Simulation summary

trigonal TiSi4C5 in P3m1 by r2SCAN meta-GGA (remark: doubtful) -> lattice thermal conductivity along the c axis at 300 K 40.24 W/(m K)
tetragonal In6PAs5 in P-4m2 by r2SCAN meta-GGA (remark: doubtful: two programs disagree under PBEsol) -> lattice thermal conductivity along the c axis at 300 K 18.71 W/(m K)
trigonal BeCd2SeTe2 in P3m1 by r2SCAN meta-GGA (remark: doubtful) -> lattice thermal conductivity along the c axis at 300 K 3.784 W/(m K)
tetragonal AlAgSe2 in P-4m2 by r2SCAN meta-GGA (remark: doubtful) -> lattice thermal conductivity along the c axis at 300 K 1.129 W/(m K)
tetragonal Zn2MgTe3 in P-4m2 by DFT (PBEsol) (remark: doubtful: two programs disagree under PBEsol) -> lattice thermal conductivity along the c axis at 300 K 6.307 W/(m K)
Ga2Al3N5 in R3m by DFT (PBEsol) (remark: doubtful) -> lattice thermal conductivity along the c axis at 300 K 54.52 W/(m K)
rhombohedral TiAl2SrO6 in R-3 by DFT (PBEsol) (remark: doubtful) -> lattice thermal conductivity along the c axis at 300 K 4.635 W/(m K)
MgZn2Se3 in P63mc by DFT (PBEsol) (remark: doubtful) -> lattice thermal conductivity along the c axis at 300 K 7.962 W/(m K) [observed: MgZn2Se3 (alloy, P63mc): thermal conductivity = 2.287 W/(m K) (295 K, photopyroelectric calorimetry)]
trigonal Ga3In3Sb4As2 in P3m1 by DFT (PBEsol) (remark: doubtful) -> lattice thermal conductivity along the c axis at 300 K 5.314 W/(m K)
SnGeSi3 in R3m by DFT (PBEsol) (remark: doubtful) -> lattice thermal conductivity along the c axis at 300 K 16.21 W/(m K)
rhombohedral Al2AsBi in R3m by r2SCAN meta-GGA (remark: doubtful) -> lattice thermal conductivity along the c axis at 300 K 8.239 W/(m K)
wurtzite GaAs in P63mc by DFT (PBEsol) (remark: doubtful: two programs disagree under PBEsol) -> lattice thermal conductivity along the c axis at 300 K 33.76 W/(m K) [observed: GaAs (F-43m): thermal conductivity = 46 W/(m K) (300 K)]
Cd5SSe4 in R3m by r2SCAN meta-GGA (remark: doubtful) -> lattice thermal conductivity along the c axis at 300 K 6.811 W/(m K)
chalcopyrite CuAlSe2 in I-42d by r2SCAN meta-GGA (remark: doubtful) -> lattice thermal conductivity along the c axis at 300 K 6.135 W/(m K)
tetragonal CaSrB4C4 in I422 by r2SCAN meta-GGA (remark: doubtful: two programs disagree under PBEsol) -> lattice thermal conductivity along the c axis at 300 K 9.179 W/(m K)
tetragonal ordered Cd0.5Hg0.5Te in P-4m2, superlattice period 2 + 2 by r2SCAN meta-GGA (remark: doubtful) -> lattice thermal conductivity along the c axis at 300 K 1.036 W/(m K)
1T-HfS2 in P-3m1, +1.5% [1-100]/[11-20] shear strain by r²SCAN+D3(BJ) (remark: doubtful) -> lattice thermal conductivity along the c axis at 300 K 2.910 W/(m K)
GaAl2N3 in I4/mmm, at 20 GPa by DFT (PBEsol) (remark: doubtful) -> lattice thermal conductivity along the c axis at 300 K 39.14 W/(m K)
CdI2-type MgCl2 by rev-vdW-DF2 (remark: doubtful: two programs disagree under rev-vdW-DF2) -> lattice thermal conductivity along the c axis at 300 K 1.460 W/(m K)
rhombohedral IrNaS2 in R-3m by r2SCAN meta-GGA (remark: doubtful: two programs disagree under PBEsol) -> lattice thermal conductivity along the c axis at 300 K 2.026 W/(m K)
tetragonal Zr2N2O in I4/mmm by r2SCAN meta-GGA (remark: doubtful) -> lattice thermal conductivity along the c axis at 300 K 15.14 W/(m K)
trigonal ZnMg2As2 in P3m1 by DFT (PBEsol) (remark: doubtful: two programs disagree under PBEsol) -> lattice thermal conductivity along the c axis at 300 K 1.490 W/(m K)
3R-WS2 by r²SCAN+D3(BJ) (remark: doubtful: two programs disagree under rev-vdW-DF2) -> lattice thermal conductivity along the c axis at 300 K 3.573 W/(m K) [observed: WS2 (P63/mmc): thermal conductivity = 1.7 W/(m K) (along c, 295 K)]
r-BN, [11-20] axis strained uniaxially by -1% by r²SCAN+rVV10 (remark: doubtful) -> lattice thermal conductivity along the c axis at 300 K 8.814 W/(m K) [observed: unstrained BN (P63/mmc): thermal conductivity = 3.3 W/(m K) (along c, 295 K, thermoreflectance)]